Crystal, Symmetry, Case, Method, Remark, Result, experiment
fcc Ni, -, "neutral hydrogen in an interstitial position, 27-atom cell", DFT-PBE, "doubtful: the average over energy may be far from the value at the Fermi level itself, and can even change the other way", spin polarisation near the Fermi level -67.27 %, -
W3MoS4Te4, P3m1, "Bi substituting for Te (site 4 of 4), 25% Bi", rev-vdW-DF2, -, lattice constant a 3.328 Å; lattice constant c 26.81 Å; mean distance from the doped site to its 3 nearest neighbours 2.968 Å; change in volume per atom 0.252 %, -
tetragonal NaAlSi, "P4/nmm, No. 129", "neutral oxygen in an interstitial position, 24-atom cell, from the pure elements", SevenNet-0 (machine-learned potential), -, defect formation energy -3.5 eV, -
Rb2SiF6, Fm-3m, "(110) surface, 12.2 Å film", optB88-vdW, -, electron affinity 1.2 eV, -
monoclinic Zn5S3Te2, "C2, No. 5", "(100) slab, 13.4 Å film", DFT-r2SCAN, doubtful: it includes the strain energy of another functional's geometry, surface energy 0.8 J/m2, -
tetragonal BiOI, -, "bismuth-site titanium, 1 in 8", PET-OMat-S+D3(BJ) (machine-learned potential), -, substitution energy -2.1 eV, -
MoPt2-type VNi2, -, -, PET-OMat-S (machine-learned potential), -, volume 11 Å³/atom, volume = 11.57 Å³/atom (diffraction)
rhombohedral In5P2As3, "R3m, No. 160", -, PET-MAD-S 1.6 (machine-learned potential), -, volume 27 Å³/atom, -
6R-CaSi2, -, -, RPBE, -, density of states within about 0.2 eV of the Fermi level 0.168 states/eV per atom, -
orthorhombic Ni4GeSi, "Pmn21, No. 31", -, DFT-r2SCAN, -, calculated band gap 0.0 eV, -
trigonal SnSi4C5, "P3m1, No. 156", "silicon-site boron (site 3 of 4), 1 in 12", optB88-vdW, doubtful: it includes the strain energy of another functional's geometry, substitution energy 2.3 eV, -
orthorhombic Zr3HfO8, "Amm2, No. 38", "neutral antisite hafnium on the zirconium sublattice (site 2 of 2), 24-atom cell", DFT-PBEsol, -, mean outward shift of the defect site's first shell of neighbours -0.008 Å; largest shift of a host atom 0.009 Å, -
rutile GeO2, -, "(001) slab, 5.8 Å film", PBE+D3(BJ), -, electron affinity 5.8 eV, -
Bi, -, "film with its surfaces parallel to the (0001) planes, about 8 Å thick", PBE+SOC, doubtful, work function 3.6 eV, -
tetragonal ZnSnSb2, "I-42d, No. 122", "neutral antisite antimony on the zinc sublattice, 32-atom cell", DFT-PBEsol, doubtful, net spin moment of the cell 0.272 μB; largest spin moment on one atom 0.022 μB, -
rhombohedral CaZrSb2, "R-3m, No. 166", "(11-20) slab, 6.3 Å film", DFT-PBE, -, calculated band gap 0.0 eV, -
rhombohedral Tl2O, "R-3m, No. 166", "ultrathin sheet, 1 layer", PBE+D3(BJ), -, cleavage energy 0.4 J/m2, -
Pt2SSe3, P2/m, "sheet, 2 layers", DFT-r2SCAN, -, ionization energy 5.4 eV, -
orthorhombic FeCoPt2, "Pmmm, No. 47", "(110) slab, 8.7 Å film", DFT-PBEsol, -, surface energy 2.0 J/m2, -
BaZn2, Imma, -, DFT-PBE, -, volume 29 Å³/atom, -
trigonal ZrAlN2, "P-3m1, No. 164", "nitrogen-site carbon, 12.5% C", DFT-PBE, -, lattice constant a 3.051 Å; lattice constant c 5.373 Å; mean distance from the doped site to its 6 nearest neighbours 2.212 Å; change in volume per atom 1.965 %, -
trigonal AgCuAl3, "P3m1, No. 156", "(11-20) slab, 6.3 Å film", DFT (LDA), -, calculated band gap 0.0 eV, -
cubic RbCdF3, Pm-3m, "neutral Cd interstitial, 40-atom cell", DFT (LDA), -, calculated widest gap near the Fermi level 1.800 eV; calculated gap between filled and empty levels 1.800 eV, -
In3PAs2, Imm2, -, DFT (LDA), -, energy of formation -0.2 eV/atom, -
VO2, -, "film with its surfaces parallel to the (100) planes, about 9 Å thick", DFT-PBE, -, work function 5.7 eV, -
InGaAlAs3, Imm2, "(010) surface, 8.2 Å film", HSE06@PBE, -, electron affinity 3.7 eV, -
tetragonal NiFe, "P4/nmm, No. 129", "(100) slab, 6.2 Å film", DFT-PBE, -, work function 4.3 eV, -
orthorhombic TiGeSi, "F222, No. 22", -, DFT-PBEsol, -, density of states within about 0.4 eV of the Fermi level 0.362 states/eV per atom, -
CdO, -, "film with its surfaces parallel to the (110) planes, about 8 Å thick, with Mg for the outermost Cd", DFT-PBEsol, doubtful, work function 4.4 eV, -
LaB6, Pm-3m, -, PBE+D3, -, calculated band gap 0.0 eV, -
Pt2GeSi, -, "(100) film, about 7 Å thick ({110} on the underlying tetragonal axes), with Ti for the outermost Ge", PBEsol+SOC, -, density of states within about 0.2 eV of the Fermi level 0.546 states/eV per atom, -
monoclinic Cs6ZnSnS6, "Cm, No. 8", "sulfur-site chlorine (site 2 of 4), 1 in 12", DFT-PBEsol, -, net spin moment of the cell 0.999 μB; largest spin moment on one atom 0.239 μB, -